MS-PBEl gives CrWB4 (P6/mmm) a net moment of 0.37 μB/atom. DFT (PBEsol) predicts that LaCoZn6 (P4/mmm) (remark: not the ground state; doubtful) has a net moment of 0.11 μB/atom. DFT (PBEsol) gives tetragonal MnPt₇ (I4/mmm) a net moment of 0.57 μB/atom. HSE12s gives orthorhombic Hf₄Fe₄Cu₂Rh₂AlIn₃ (Fmm2) (ε_biax = -1% in the (001) plane) a net moment of 0.34 μB/atom. DFT (PBEsol) predicts that monoclinic NaFeCr₂O₈ (C2/m) has a net moment of 0.42 μB/atom. DFT (PBEsol) gives Zr2CoAs2 (P63/mmc) a net moment of 0.11 μB/atom. OFR2 predicts that hexagonal PtNi₄In (P6̄m2) has a net moment of 0.15 μB/atom. HSE06 hybrid DFT gives cubic IrCo (Pm3̄m) (remark: not the ground state) a net moment of 1.74 μB/atom. WC gives tetragonal MgMnSe₂ (P4̄m2) (at 1.5 GPa) a net moment of 1.25 μB/atom. MS1 gives orthorhombic Cd₃MnS₃Se (Amm2) (ε_biax = +1% in the (001) plane) a net moment of 0.62 μB/atom. DFT-LDA gives 2H-CuCrO₂ (ε_biax = +1.5% in the (0001) plane, all other strains zero) a net moment of 0.75 μB/atom. DFT (PBEsol) gives rhombohedral SrVF₆ (R3̄m) (ferromagnetic) a net moment of 0.12 μB/atom. r2SCAN+rVV10 gives trigonal Ta₂WVTe₈ (P3m1) (ε_biax = +0.8% in the (0001) plane) (remark: doubtful: the cells may be in different spin or electronic states, so their differences needn't come from the stated change) a net moment of 0.21 μB/atom. DFT-LDA predicts that orthorhombic MnRh₅ (Cmmm) has a net moment of 0.34 μB/atom. rMS-RPBEl gives tetragonal Co₆AlGa (P4/mmm) a net moment of 1.08 μB/atom. DFT (PBEsol) predicts that orthorhombic VSTe (I2₁2₁2₁) (in the SnSTe lattice) has a net moment of 0.33 μB/atom. DFT (PBEsol) gives monoclinic Ir₂Co (C2/m) (remark: doubtful: two programs disagree under PBEsol) a net moment of 0.55 μB/atom. DFT (PBEsol) gives Heusler Mn2VAl (Fm-3m) (remark: doubtful) a net moment of 0.49 μB/atom. In experiments on it, the saturation moment per atom is 0.455 μB (L2_1). DFT (PBEsol) gives cubic PuSi (Fm3̄m) (remark: not the ground state) a net moment of 2.41 μB/atom. Experimentally, PuSi (Pnma) has a saturation moment per atom of 0.165 μB (saturation magnetisation). HISS gives triclinic TaVTi₂Se₈ (P1̄) a net moment of 0.17 μB/atom. PBEsol+SOC gives tetragonal GdBi₂O₄Cl (P4/mmm) a net moment of 0.87 μB/atom. MS1 gives monoclinic FePdSe₄ (C2/m) (↑↑↓ spin order) a net moment of 0.06 μB/atom. HSE06 hybrid DFT predicts that rhombohedral BaNiTe₂O₈ (R3̄) (parallel spins) has a net moment of 0.17 μB/atom. mBEEF gives tetragonal Fe₂Pt₅Zn (I4/mmm) (ferromagnetic) a net moment of 0.88 μB/atom. DFT (PBEsol) gives CrZn (P4/nmm) (spins up-down-up-down) a net moment of 0.00 μB/atom. DFT (PBEsol) gives CrPd12Zn3 (P4/mmm) a net moment of 0.15 μB/atom. PBEsol+SOC gives tetragonal LaRuCrSi₂ (I4̄m2) a net moment of 0.41 μB/atom. DFT (PBEsol) predicts that BaCaMnCoO5 (I4/mmm) (+1% uniaxial strain along [001]) has a net moment of 0.52 μB/atom. DFT (PBEsol) predicts that orthorhombic Fe₇Mn (Cmmm) has a net moment of 1.95 μB/atom. vdW-DF-cx predicts that cubic Ni (Fm3̄m) (uniaxial strain ε = -0.75% along [111]) has a net moment of 0.62 μB/atom. In experiments on unstrained Ni (fcc, Fm-3m), the saturation moment per atom is 0.604 μB. WC predicts that tetragonal AlMn (P4/mmm) (remark: not the ground state) has a net moment of 0.00 μB/atom. HSE06 hybrid DFT gives tetragonal K₂BaIrO₄ (I4̄m2) (ε_biax = +2% in the (001) plane) a net moment of 0.00 μB/atom.